First-principles data

Crystal  Space group  System  lab value  Method  V/N [Å^3/atom]
layered LiCoO2  R-3m, #166  -  volume = 8.04 Å³/atom (298 K, diffraction)  PET-MAD-S 1.6 (machine-learned potential)  8.0
ordered HfGe0.5Si0.5O4  I-4, #82  at 3 GPa  -  DFT-PBEsol  9.8